Computed values

Crystal	Space group	System	Theory	Remark	Result	experimental value
Li2CuPS4	I-42m	-	HSE06 hybrid DFT	-	calculated smallest valence-to-conduction band gap at the same k-point 3.124 eV; harmonic average of the effective mass of holes over crystal directions 1.834 m_e	-
TlGaF6	R-3	+3% biaxial strain in the (0001) plane	optB88-vdW	-	electron effective mass 0.61 m_e	-
MnPSiO	Pmc21	-	r2SCAN meta-GGA	-	formation energy per atom -1.04 eV per atom	-
Ag5Si2	P-1	-	DFT (PBEsol)	-	ρ 8.794 g cm⁻³; mean nearest-neighbour (NN) spacing 2.725 Å; cell length a 4.856 Å; unit-cell parameter b 4.877 Å; c lattice constant 5.019 Å; ⟨dNN⟩ (Si site, 12-fold coordination) 2.821 Å	-
In4Al2P5As	P3m1	-	SevenNet-0+D3(BJ) (machine-learned potential)	without LO-TO splitting	highest-frequency Γ mode without LO–TO splitting 408 cm⁻¹	-
GaAlNBi	Pmn21	+3.6% biaxial strain in the (010) plane	rev-vdW-DF2	-	V/N 20.9 Å^3/atom	-
BeCd3S4	P-43m	-	vdW-DF2	-	Hill-averaged shear modulus GH 21.85 GPa; VRH-averaged elastic modulus E 57.87 GPa; elastic constant C11 73.86 GPa; elastic constant C12 45.22 GPa; elastic constant C44 29.02 GPa	-
TiSe5	Cmcm	-	r2SCAN+D3(BJ)	-	longest Se–neighbour distance in the first coordination sphere 2.932 Å	-
delafossite copper(I) gallium oxide	R-3m	+1.5% [11-20] uniaxial strain	GLLB-SC	doubtful	harmonic average of the effective mass of holes over crystal directions 2.303 m_e	-
NbMoS4	R3m	-	r2SCAN+D3(BJ)	-	cell length a 3.251 Å; c lattice constant 36.18 Å; ρ 4.769 g cm⁻³; mean nearest-neighbour (NN) spacing 2.435 Å; shortest S–neighbor distance in the first coordination shell 2.417 Å; longest S–neighbour distance in the first coordination sphere 2.453 Å	-
V2S5	P21/m	-	rev-vdW-DF2	-	formation energy per atom -0.69 eV per atom	-
TaWCo4	P-3m1	-	PET-OMat-S (machine-learned potential)	-	formation energy per atom -0.11 eV per atom	-
RuBi2AlO6	R-3	-	MACE-MPA-0 (machine-learned potential)	-	Hill-averaged shear modulus GH 46.92 GPa; VRH-averaged elastic modulus E 123.7 GPa; Voigt-Reuss-Hill Poisson ratio ν_VRH 0.318; longitudinal sound velocity vl (polycrystalline) 4.461 km/s; transverse elastic wave velocity in the polycrystal 2.304 km/s; elastic Debye temperature θD 334.9 K	-
trirutile zinc tantalate	-	ε_biax = +1% in the (100) plane	DFT (PBEsol)	-	median optical transition energy 6.198 eV; elastic strain energy 1.794 meV/atom; mean in-plane stress (negative in compression) 2.697 GPa	-
MnFe2Si	P4/mmm	↑↑↓ spin order	LDA (VWN)	-	magnetic moment per atom 0.32 μB/atom	MnFe2Si (Fm-3m): saturation moment per atom = 0.65 μB (magnetization)
Ti2TaSn	P42/mmc	ε_biax = +1% in the (001) plane	r2SCAN meta-GGA	-	V/N 18.3 Å^3/atom	-
BaCu2O3	Cmmm	-1% biaxial strain in the (001) plane	DFT (PBEsol)	-	V/N 14.7 Å^3/atom	-
Sc4RhCo2Cd	R-3m	-	PET-OMat-S (machine-learned potential)	-	lowest zone-center optical phonon frequency (negative if imaginary) 83.06 cm⁻¹	-
Lu2IrCo	P4/mmm	on the lattice of Sc2IrCo	PBEsol+DMFT	-	largest lasting magnetic moment of any d shell in the paramagnetic regime 0.306 μ_B; highest instantaneous on-site magnetic moment of the d electrons 1.428 μ_B; ratio of the quasiparticle effective mass to the band mass 1.480	-
Mg2GeSiO6	Cc	-2.4% [001] uniaxial strain	rigid-ion Morse (force field)	doubtful: this method may have relaxed the cell to another structure than the given one	V/N 11.3 Å^3/atom	-
PdAgCuO4	Imma	ε_biax = +1% in the (001) plane	r2SCAN meta-GGA	-	cell length a 5.664 Å; unit-cell parameter b 6.239 Å; c lattice constant 9.438 Å; ρ 6.807 g cm⁻³; mean nearest-neighbour (NN) spacing 1.997 Å; shortest Cu–neighbor distance in the first coordination shell 1.916 Å	-
HfMn2P2	I4/mmm	-	DFT (PBEsol)	-	electronic DOS in a window of about ±0.2 eV centered on the Fermi energy 0.714 states/eV per atom; Hill-averaged shear modulus GH 107.3 GPa; VRH-averaged elastic modulus E 277.4 GPa; elastic constant C11 370.4 GPa; elastic constant C12 131.6 GPa; elastic constant C13 161.2 GPa	-
Ca4Cd2As2BiSb	Cm	-	DFT (PBEsol)	-	formation energy per atom -0.84 eV per atom	-
NbCoNiAl	P4/nmm	-	DFT (PBEsol)	doubtful	max. atomic spin moment ms 0.907 μ_B	-
MgIn2HfO6	R-3	-	optB88-vdW	-	electron effective mass 0.34 m_e	-
Sn2SiSe3S	Cm	Cm atomic arrangement with 39% mixed pairs	Hartree-Fock	-	calculated bandgap 5.93 eV	-
Sr2Zn4GeSi3	P-4m2	+1% biaxial strain in the (001) plane	PET-MAD-S 1.6 (machine-learned potential)	-	V/N 19.6 Å^3/atom	-
Ta2Ir5RuSi4	I4/mmm	-	HSE06 hybrid DFT	-	formation energy per atom -0.77 eV per atom	-
ordered Al2S0.5Se2.5	C2/m	-	r2SCAN-L	-	harmonic average of the effective mass of holes over crystal directions 0.870 m_e	-
K6Fe2O5	Cm	-0.8% [001] uniaxial strain	DFT (PBEsol)	-	max. atomic spin moment ms 3.176 μ_B; elastic strain energy 0.138 meV/atom; uniaxial stress σ (positive in tension) -0.279 GPa	-
AuCu2Ag	P4/mmm	-	EAM (force field)	without LO-TO splitting	highest-frequency Γ mode without LO–TO splitting 209 cm⁻¹	-
Zr3Ni4Ge4	Immm	-	SevenNet-l3i5 (machine-learned potential)	without LO-TO splitting	highest-frequency Γ mode without LO–TO splitting 267 cm⁻¹	-